First-principles data

Na2MgZnAs2 in P-4m2, tetragonal, neutral missing Na atom, 24-atom simulation cell, -2% equibiaxial strain parallel to (001)
functional: GGA-PBEsol
mean outward NN displacement Δr around the defect: -0.049 Å
maximum change in position of a host atom: 0.123 Å

ordered Ga0.5Al0.5P (11-20) surface in R3m, rhombohedral, film thickness 3.9 Å
functional: RPBE
ionization energy: 5.76 eV

VFeCoSi in F-43m, cubic
functional: PET-OMat-S (machine-learned potential)
atomic volume: 11.3 Å³/atom

HfNi2Si2 in I4/mmm
functional: GGA-PBE
D(E) averaged from about 0.4 eV below to about 0.4 eV above EF: 0.534 states/eV per atom

Co3Fe2Ni in Pmm2, (110) surface, 8.1 Å film
functional: PET-OMat-S (machine-learned potential)
surface energy σ: 2.08 J m-2

Ba2BiSb2 in C2/m, neutral Ba vacancy, 25-atom cell
functional: optB88-vdW
D(E) averaged from about 0.4 eV below to about 0.4 eV above EF: 0.469 states/eV per atom

Hf2Zr3S10 in C2/m, sheet, 1 layer
functional: PET-OMAD-S+D3(BJ) (machine-learned potential)
formation energy: -1.55 eV per atom

SrSi2 (11-20) surface in P-3m1, trigonal, film thickness 5.9 Å
functional: GGA-PBEsol
avg. NN distance rNN: 2.698 Å
slab thickness d between the centres of the outermost atoms: 4.517 Å
shortest interatomic distance: 2.362 Å

HfWCN in P3m1, trigonal
functional: PET-OMAD-S (machine-learned potential)
atomic volume: 11.0 Å³/atom

WMoSTeSe2 in Pm, monoclinic
functional: PET-OMAD-S+D3(BJ) (machine-learned potential)
Hill shear modulus: 44.52 GPa
aggregate Young's modulus Y (VRH): 109.8 GPa
frequency of the highest optical mode at Γ in the computed cell: 415.7 cm-1
enthalpy of mixing ΔH_mix from the Pmn21 end members WMoSSe3 and WMoSTe3: 1.246 meV per atom
Poisson's ratio νH in the Hill approximation: 0.233

ordered TiCl1.5Br1.5, substitutional Ru impurity at the Ti site in a sheet, on 1 of 8 sublattice sites
functional: PET-OMat-S (machine-learned potential)
substitutional energy: 3.65 eV

GaI3O9 in P63, hexagonal
functional: GGA-PBEsol
atomic volume: 14.2 Å³/atom
experimental value: volume 14.56 Å³/atom (290 K, diffraction)